Volume: calculated and measured

tetragonal Ba2CaReO6: expt.: 14.56 Å³/atom (diffraction) | calculated: PET-OMat-S (machine-learned potential) 15.18 Å³/atom; DFT-PBE 14.99 Å³/atom; PET-OMAD-S (machine-learned potential) 14.39 Å³/atom; DFT-r2SCAN 14.65 Å³/atom; DFT-PBEsol 14.36 Å³/atom
FeAl (Pm-3m): expt.: 12.32 Å³/atom (diffraction) | calculated: PBE0 13.45 Å³/atom; DFT (LDA) 11.1 Å³/atom; DFT-r2SCAN 11.58 Å³/atom; DFT-HSE06 11.44 Å³/atom; DFT-PBE 11.89 Å³/atom
C6H10O3 (P32): expt.: 8.81 Å³/atom (180 K, diffraction) | calculated: r2SCAN+D4 8.42 Å³/atom; r2SCAN+rVV10 8.24 Å³/atom; HSE06+D3(BJ) 8.566 Å³/atom; PET-OMat-S+D3(BJ) (machine-learned potential) 8.425 Å³/atom; optB88-vdW 8.22 Å³/atom
La3InS6 (P21212): expt.: 24.05 Å³/atom (diffraction) | calculated: DFT-r2SCAN 24.36 Å³/atom
BaHo2CuO5 (Pnma): expt.: 13.67 Å³/atom (diffraction) | calculated: DFT-PBEsol 13.21 Å³/atom; DFT-r2SCAN 13.46 Å³/atom; DFT (LDA) 12.77 Å³/atom; DFT-HSE06 13.46 Å³/atom; PBE0 13.46 Å³/atom
Ca2AuN (Cmcm): expt.: 19.89 Å³/atom (diffraction) | calculated: r2SCAN+D4 19.45 Å³/atom; DFT-PBEsol 19.17 Å³/atom; PET-MAD-S 1.6 (machine-learned potential) 19.76 Å³/atom; DFT-r2SCAN 19.66 Å³/atom; PET-OMAD-S (machine-learned potential) 19.09 Å³/atom
Hg2CdO2(SeO4) (P-1): expt.: 15.30 Å³/atom (diffraction) | calculated: MACE-MPA-0+D3(BJ) (machine-learned potential) 16.01 Å³/atom; DFT-HSE06 15.94 Å³/atom; r2SCAN+rVV10 15.18 Å³/atom; DFT-r2SCAN 15.55 Å³/atom; DFT-PBEsol 15.45 Å³/atom
C14H8S6 (P21/c): expt.: 13.42 Å³/atom (298 K, diffraction) | calculated: r2SCAN+D4 12.93 Å³/atom; r2SCAN+D3(BJ) 12.81 Å³/atom; PET-OMat-S+D3(BJ) (machine-learned potential) 12.89 Å³/atom